Calculated properties

Within PET-MAD-S 1.6+D3(BJ) (machine-learned potential), Sc3Ag3Te2Se4 (C2/m) is found to have a bulk modulus of 65 GPa.
Within DFT (PBEsol), AgIn2Sn2 (I4mm) is found to have a formation energy of 0.0 eV/atom.
Within BLYP, RuNi₂Al₃ (P4/mmm) (remark: doubtful: it includes the strain energy of another functional's geometry) is found to have a formation energy of -0.6 eV/atom.
Within PET-OMAD-S (machine-learned potential), SrAuSn (P6̄m2) is found to have a volume of 26 Å³/atom. Measurements on SrAuSn (Pnma) find a volume of 25.91 Å³/atom (diffraction).
The Ge_{Al} defect in Pd₂CuAl₄ (P4/mmm) (1 of 16 replaced) was studied in DFT (r2SCAN), where its lattice constant a equals 4.216 Å, its lattice constant c equals 5.962 Å, its mean distance from the doped site to its 12 nearest neighbours equals 2.811 Å and its change in volume per atom equals 0.206 %.
Within hybrid DFT (HSE06), the (1 1 0) facet of LaBiO₂Se (P2₁/m) (10.3 Å thick film) is found to have a surface energy of 0.5 J/m2.
Within DFT (PBEsol), the In_{Ga} defect in GaAl₅ (P3̄m1) (1 of 4 replaced) is found to have a substitution energy of 0.5 eV.
The (1 0 0) facet of CdHgS₂ (P4̄m2) (18.6 Å thick film) was studied in hybrid DFT (HSE06), where its ionization energy equals 6.3 eV.